When Te2Se (space group P1) is calculated with PBE, the volume is 31.6 Å³/atom.
We ran PBEsol on LaMnSi (space group P4/nmm) and found that its volume is 19.7 Å³/atom.
When HfZrO4 (space group Pc) is calculated with PBE, the volume is 11.8 Å³/atom.
When wurtzite GaP (space group P63mc) is calculated with PET-OMat-S (machine-learned potential), the volume is 20.9 Å³/atom. In experiments on GaP (F-43m), the volume is 20.24 Å³/atom (diffraction).
We ran MACE-MPA-0 (machine-learned potential) on SnSi2Ge3 (space group P3m1) and found that its volume is 24.1 Å³/atom.
We ran PBEsol on BaSrZrSnO6 (space group I-4) and found that its volume is 13.9 Å³/atom.
We ran MACE-MPA-0 (machine-learned potential) on NaLaZr2O6 (space group Cmmm) and found that its volume is 13.9 Å³/atom.
When Sn4TeS3Se4 (space group P3m1) is calculated with PBE+D3(BJ), the volume is 25.1 Å³/atom.
We ran PBE on zincblende gallium nitride (space group F-43m) and found that its volume is 11.8 Å³/atom. In the lab, GaN (P63mc) shows a volume of 11.52 Å³/atom (diffraction).
When HfTa2Nb2C5 (space group Imm2) is calculated with PBE, the volume is 11.5 Å³/atom.
We ran SevenNet-l3i5 (machine-learned potential) on SnGe2 (space group P-3m1) and found that its volume is 27.4 Å³/atom.
We ran LDA on Cd3ZnTe2S2 (space group Cmm2) and found that its volume is 26.4 Å³/atom.
We ran PBEsol on Cd2TiSnO6 (space group R3) and found that its volume is 12.4 Å³/atom.
We ran PBE on ZrNbBSi (space group R3m) and found that its volume is 15.7 Å³/atom.
When InCu3O2 (space group R-3m) is calculated with r2SCAN, the volume is 15.7 Å³/atom.
When tetragonal rutile vanadium dioxide is calculated with MACE-MPA-0 (machine-learned potential) (remark: doubtful: it relaxed to a cell whose proportions differ from the given one's by over 8%), the volume is 10.3 Å³/atom. In the lab, it shows a volume of 9.77 Å³/atom (diffraction).
When Ni3CuAl4 (space group Cmmm) is calculated with PBEsol, the volume is 12.0 Å³/atom.
We ran rev-vdW-DF2 on chalcopyrite copper aluminum disulfide and found that its volume is 18.6 Å³/atom. In the lab, it shows a volume of 18.57 Å³/atom (diffraction).
When ordered GeSe1.5S0.5 (space group Cm) is calculated with PBE+D3(BJ), the volume is 27.5 Å³/atom.
When ordered BaSe0.75S1.25 (space group P1) is calculated with WC, the volume is 30.0 Å³/atom.
We ran SevenNet-l3i5 (machine-learned potential) on MgRuN2 (space group R3m) and found that its volume is 12.7 Å³/atom.
We ran PBE on rutile (titanium dioxide) and found that its volume is 10.7 Å³/atom. As measured, it has a volume of 10.38 Å³/atom (diffraction).
When Pt3Te3SeS2 (space group R3) is calculated with PET-OMat-S (machine-learned potential), the volume is 22.6 Å³/atom.
We ran SevenNet-0 (machine-learned potential) on InAlPAs (space group Pmn21) and found that its volume is 24.6 Å³/atom.